DFT results

GeSi$_{5}$Sn$_{2}$ (space group Cmm2, no. 35) by GFN1-xTB (tight binding) => elastic-constant Debye temperature T$_{D}$ 328.4 K
SnGeO4 (space group Cmmm), -0.75% uniaxial strain along [010] by HSE06@PBE => computed smallest valence-to-conduction band gap at the same k-point 2.382 eV
CMoNTi (space group R3m, no. 160) by SevenNet-0 (machine-learned potential) => cell volume per atom 10.0 Å³ per atom
AsBaCaLaO$_{6}$ (space group F$\bar{4}$3m, no. 216) by DFT-PBE => frequency of the lowest Γ-point optical mode (negative values denote imaginary frequencies) -157.0 1/cm
GaAlN2 (space group P3m1), -1.5% uniaxial strain along [1-100] by HSE06@PBE => computed E$_{gap}$ 4.18 eV
Cd2Pb2S3Se (space group P3m1) by WC => computed E$_{gap}$ 1.14 eV
F$_{4}$LiNiTl (space group I4mm, no. 107) by PET-OMat-S (machine-learned potential) => C11 89.12 GPa, C12 25.05 GPa, C13 13.41 GPa, C33 43.01 GPa, C44 -4.96 GPa
O$_{6}$PbRu$_{2}$Sr (space group Pmn2$_{1}$, no. 31) by DFT (r2SCAN) => magnetic moment 0.40 Bohr magnetons per atom
M'-type O$_{4}$TaY, uniaxial strain ε = +2% along [010] by DFT-PBE => a-axis lattice constant 5.128 Å, b lattice parameter 5.650 Å, c lattice constant 5.314 Å, mass per unit volume 7.240 g/cm3, mean nearest-neighbor separation 1.990 Å, shortest O–X distance (X in the first shell) 1.889 Å; vs lab value: O4TaY (M' monoclinic, P2/c): density = 7.55 g/cm³ (lightly doped phosphor); O4TaY (P2/c): a = 5.109, c = 5.296 Å (powder, synchrotron X-ray diffraction, on the paper's own axes)
MgCNi3 (space group Pm-3m) by DFT-PBEsol => cell volume per atom 10.7 Å³ per atom
Ag$_{2}$Hg (space group P$\bar{6}$m2, no. 187) by PBE+D3(BJ) => heat of formation 0.06 eV/atom
MgSe$_{3}$Ti (space group P4mm, no. 99) by r2SCAN+D3(BJ) => cell volume per atom 28.5 Å³ per atom
wurtzite AsIn, applied [1$\bar{1}$00]–[11$\bar{2}$0] shear of +0.75% by DFT (LDA) => computed E$_{gap}$ 0.00 eV; vs lab value: AsIn (wurtzite, P63mc): band gap = 0.44 eV (nanostructure, 300 K, polarized photocurrent spectroscopy)
LuO$_{3}$Y (space group R32, no. 155) by vdW-DF-cx => heat of formation -3.77 eV/atom
O$_{3}$PbRu (space group Pm$\bar{3}$m, no. 221) by DFT (LDA) => magnetic moment 0.10 Bohr magnetons per atom
CaPbTe2 (space group P4/mmm), +2.4% biaxial strain in the (001) plane by DFT-PBE => frequency of the lowest Γ-point optical mode (negative values denote imaginary frequencies) 10.83 1/cm